With PBEsol + SOC, we obtain for SrPd2SnSi (space group P4/nmm) a plasma frequency ωp of 4.7 eV, an RMS Fermi speed of 0.60 ×10⁶ m/s, a logarithmic average phonon frequency ω_log of 9.5 meV, a λ-weighted rms phonon frequency √⟨ω²⟩ of 14 meV, an EPC constant λ × second moment of the phonon energy ⟨ω²⟩ of 120 meV² and a median phonon energy weighted by α²F(ω)/ω of 9.0 meV.
With PBEsol + SOC, we obtain for hexagonal PtSn a plasma frequency ωp of 7.0 eV, an RMS Fermi speed of 1.01 ×10⁶ m/s, a density of states at the Fermi level for both spins of 0.36 per eV per atom, a λe-ph of 0.37, a λtr of 0.36 and a phonon energy ħω where cumulative λtr(ω) reaches λtr/2 of 8.5 meV.
Calculations on plutonium ditelluride (space group P4/nmm) with GGA-PBEsol yield a Drude plasma energy ħω_p in the majority-spin channel of 1.0 eV, a majority-spin DOS at EF of 3.05 per eV per atom, an EPC constant λ (majority spin) of 0.39, a transport EPC parameter in the majority spin channel of 0.39, a spin-resolved plasma frequency (minority channel) of 3.5 eV and a density of states at the Fermi energy in the minority spin channel of 0.074 per eV per atom.
Calculations on Ba2Sb (space group I4/mmm) with r²SCAN yield a plasma frequency ωp of 1.9 eV, an RMS Fermi speed of 0.38 ×10⁶ m/s, a logarithmic average phonon frequency ω_log of 6.2 meV, a λ-weighted rms phonon frequency √⟨ω²⟩ of 7.1 meV, an EPC constant λ × second moment of the phonon energy ⟨ω²⟩ of 18 meV² and a median phonon energy weighted by α²F(ω)/ω of 5.4 meV.
With r²SCAN, we obtain for ScNi (space group Pm-3m) a plasma frequency ωp of 6.6 eV, an RMS Fermi speed of 0.63 ×10⁶ m/s, a logarithmic average phonon frequency ω_log of 15 meV, a λ-weighted rms phonon frequency √⟨ω²⟩ of 18 meV, an EPC constant λ × second moment of the phonon energy ⟨ω²⟩ of 90 meV² and a median phonon energy weighted by α²F(ω)/ω of 14 meV.
Calculations on NiGaSn (space group F-43m) with PBEsol + SOC yield a plasma frequency ωp of 7.1 eV, an RMS Fermi speed of 1.00 ×10⁶ m/s, a logarithmic average phonon frequency ω_log of 14 meV, a λ-weighted rms phonon frequency √⟨ω²⟩ of 17 meV, an EPC constant λ × second moment of the phonon energy ⟨ω²⟩ of 97 meV² and a median phonon energy weighted by α²F(ω)/ω of 16 meV.
Calculations on VWMo6 (space group P4/mmm) with r²SCAN yield a plasma energy ħω_p along a of 7.0 eV and a c-axis plasma frequency of 6.9 eV.
With r²SCAN, we obtain for LaNi2Ga5 (space group Immm) a plasma energy ħω_p along a of 5.4 eV, a b-axis plasma energy of 4.3 eV and a c-axis plasma frequency of 5.2 eV.
Calculations on BaPtSn3 (space group I4mm) with r²SCAN yield a plasma frequency ωp of 4.3 eV, an RMS Fermi speed of 0.77 ×10⁶ m/s, a logarithmic average phonon frequency ω_log of 10 meV, a λ-weighted rms phonon frequency √⟨ω²⟩ of 12 meV, an EPC constant λ × second moment of the phonon energy ⟨ω²⟩ of 52 meV² and a median phonon energy weighted by α²F(ω)/ω of 11 meV.
Calculations on hafnium tritelluride (space group P2_1/m) with r²SCAN yield a plasma frequency ωp of 2.9 eV, an RMS Fermi speed of 0.53 ×10⁶ m/s, a density of states at the Fermi level for both spins of 0.35 per eV per atom, a λe-ph of 0.77, a λtr of 0.92 and a phonon energy ħω where cumulative λtr(ω) reaches λtr/2 of 11 meV.
With r²SCAN, we obtain for SrPdP (space group P6_3/mmc) a plasma frequency ωp of 4.8 eV, an RMS Fermi speed of 0.66 ×10⁶ m/s, a logarithmic average phonon frequency ω_log of 14 meV, a λ-weighted rms phonon frequency √⟨ω²⟩ of 18 meV, an EPC constant λ × second moment of the phonon energy ⟨ω²⟩ of 160 meV² and a median phonon energy weighted by α²F(ω)/ω of 13 meV.
Calculations on BaPtSb (space group P-6m2) with PBEsol + SOC yield a plasma frequency ωp of 4.2 eV, an RMS Fermi speed of 0.50 ×10⁶ m/s, a density of states at the Fermi level for both spins of 0.76 per eV per atom, a λe-ph of 0.87, a λtr of 0.92 and a phonon energy ħω where cumulative λtr(ω) reaches λtr/2 of 6.2 meV.
With PBEsol + SOC, we obtain for 1T-silicon ditelluride a plasma frequency ωp of 3.8 eV, an RMS Fermi speed of 0.57 ×10⁶ m/s, a density of states at the Fermi level for both spins of 0.45 per eV per atom, a λe-ph of 0.78, a λtr of 0.79 and a phonon energy ħω where cumulative λtr(ω) reaches λtr/2 of 10 meV.
Calculations on Nb3P (space group P4_2/n) with GGA-PBEsol yield a plasma frequency ωp of 2.0 eV, an RMS Fermi speed of 0.19 ×10⁶ m/s, a logarithmic average phonon frequency ω_log of 19 meV, a λ-weighted rms phonon frequency √⟨ω²⟩ of 23 meV, an EPC constant λ × second moment of the phonon energy ⟨ω²⟩ of 270 meV² and a median phonon energy weighted by α²F(ω)/ω of 20 meV.
Calculations on zirconium silicon sulfide (space group P4/nmm) with r²SCAN yield a plasma energy ħω_p along a of 3.0 eV and a c-axis plasma frequency of 1.1 eV. When ZrSiS (P4/nmm) is measured, the plasma energy is 2.98 eV (in the basal plane, 300 K, Drude fit to infrared conductivity) and the plasma energy is 1.08 eV (along c, 295 K, polarised reflectivity).
With r²SCAN, we obtain for Nb4CuSi (space group P4/mcc) a plasma frequency ωp of 3.2 eV, an RMS Fermi speed of 0.27 ×10⁶ m/s, a density of states at the Fermi level for both spins of 0.88 per eV per atom, a λe-ph of 0.67, a λtr of 0.68 and a phonon energy ħω where cumulative λtr(ω) reaches λtr/2 of 16 meV.
With GGA-PBEsol, we obtain for Ni3In (space group Pm-3m) a Drude plasma energy ħω_p in the majority-spin channel of 3.1 eV, a majority-spin DOS at EF of 0.16 per eV per atom, an EPC constant λ (majority spin) of 0.11, a transport EPC parameter in the majority spin channel of 0.13, a spin-resolved plasma frequency (minority channel) of 3.0 eV and a density of states at the Fermi energy in the minority spin channel of 0.98 per eV per atom.
With PBEsol + SOC, we obtain for Cr3Si-type Mo3Pt a plasma frequency ωp of 4.6 eV, an RMS Fermi speed of 0.35 ×10⁶ m/s, a logarithmic average phonon frequency ω_log of 12 meV, a λ-weighted rms phonon frequency √⟨ω²⟩ of 16 meV, an EPC constant λ × second moment of the phonon energy ⟨ω²⟩ of 270 meV² and a median phonon energy weighted by α²F(ω)/ω of 12 meV.
With r²SCAN, we obtain for AlB2-type BaGa2 a plasma energy ħω_p along a of 3.4 eV and a c-axis plasma frequency of 1.7 eV.
Calculations on ThHg2 (space group P6_3/mmc) with PBEsol + SOC yield a plasma energy ħω_p along a of 2.1 eV and a c-axis plasma frequency of 1.7 eV.
Calculations on Co5Pt4 (space group I4/mmm) with GGA-PBEsol yield a Drude plasma energy ħω_p in the majority-spin channel of 4.8 eV, a majority-spin DOS at EF of 0.26 per eV per atom, an EPC constant λ (majority spin) of 0.15, a transport EPC parameter in the majority spin channel of 0.14, a spin-resolved plasma frequency (minority channel) of 2.8 eV and a density of states at the Fermi energy in the minority spin channel of 0.97 per eV per atom.
With r²SCAN, we obtain for Sc3NiC4 (space group Immm) a plasma frequency ωp of 2.6 eV, an RMS Fermi speed of 0.37 ×10⁶ m/s, a logarithmic average phonon frequency ω_log of 41 meV, a λ-weighted rms phonon frequency √⟨ω²⟩ of 50 meV, an EPC constant λ × second moment of the phonon energy ⟨ω²⟩ of 680 meV² and a median phonon energy weighted by α²F(ω)/ω of 45 meV.
With r²SCAN, we obtain for Sr2N (space group R-3m) a plasma frequency ωp of 2.6 eV, an RMS Fermi speed of 0.52 ×10⁶ m/s, a logarithmic average phonon frequency ω_log of 21 meV, a λ-weighted rms phonon frequency √⟨ω²⟩ of 28 meV, an EPC constant λ × second moment of the phonon energy ⟨ω²⟩ of 61 meV² and a median phonon energy weighted by α²F(ω)/ω of 19 meV.
With r²SCAN, we obtain for Ir2HfAl (space group I4/mmm) a plasma frequency ωp of 5.3 eV, an RMS Fermi speed of 0.97 ×10⁶ m/s, a logarithmic average phonon frequency ω_log of 11 meV, a λ-weighted rms phonon frequency √⟨ω²⟩ of 16 meV, an EPC constant λ × second moment of the phonon energy ⟨ω²⟩ of 64 meV² and a median phonon energy weighted by α²F(ω)/ω of 9.5 meV.